{"compound": "Cd2Hg2SeTe3", "space_group": "P3m1", "method": "HSE03", "theoretical Eg [eV]": 0.00}
{"compound": "MgCdVO4", "space_group": "Cm", "method": "HSE12", "theoretical Eg [eV]": 3.89}
{"compound": "Ta6CuSn", "space_group": "Pm-3", "method": "HSE06 hybrid DFT", "theoretical Eg [eV]": 0.00}
{"compound": "Co2Si", "space_group": "Fm-3m", "system": "-2% biaxial strain in the (001) plane", "observed": "unstrained Co2Si (Pnma): band gap = 0 eV (metallic, no gap)", "method": "DFT-LDA", "theoretical Eg [eV]": 0.00}
{"compound": "Mg3MoW2Rh6", "space_group": "Cmmm", "method": "r2SCAN+rVV10", "theoretical Eg [eV]": 0.00}
{"compound": "NaLiAu2Pb2Te4", "space_group": "P2", "system": "-1% [100] uniaxial strain", "method": "HSE06 hybrid DFT", "theoretical Eg [eV]": 1.34}
{"compound": "MgHfCu4Zn2", "space_group": "P4/mmm", "method": "r2SCAN+SOC", "theoretical Eg [eV]": 0.00}
{"compound": "MgNb2Rh3", "space_group": "P4/mmm", "method": "r2SCAN+rVV10", "theoretical Eg [eV]": 0.00}
{"compound": "Ca2Al2In", "space_group": "Immm", "method": "r2SCAN meta-GGA", "theoretical Eg [eV]": 0.00}
{"compound": "Ba2OsBiO6", "space_group": "R-3", "system": "at 3 GPa", "method": "HSE06 hybrid DFT", "remark": "not the ground state", "theoretical Eg [eV]": 2.16}
{"compound": "Rb2Ag2ThO4", "space_group": "C2/m", "method": "HSE06 hybrid DFT", "theoretical Eg [eV]": 3.40}
{"compound": "RhAsSe", "space_group": "P213", "system": "+1.5% biaxial strain in the (111) plane, other dimensions held", "method": "HLE17", "theoretical Eg [eV]": 0.58}
{"compound": "LuGaNb2O8", "space_group": "Cm", "method": "DFT (PBEsol)", "theoretical Eg [eV]": 3.33}
{"compound": "Ti3Si", "space_group": "I4/mmm", "method": "HSE06 hybrid DFT", "theoretical Eg [eV]": 0.00}
{"compound": "SrPtAs2", "space_group": "P2/m", "method": "OFR2", "theoretical Eg [eV]": 0.00}
{"compound": "delafossite AgAlO2", "space_group": "R-3m", "system": "+0.8% biaxial strain in the (10-10) plane", "observed": "unstrained AgAlO2 (R-3m): optical gap = 3.6 eV (powder, diffuse reflectance)", "method": "B1WC", "theoretical Eg [eV]": 2.78}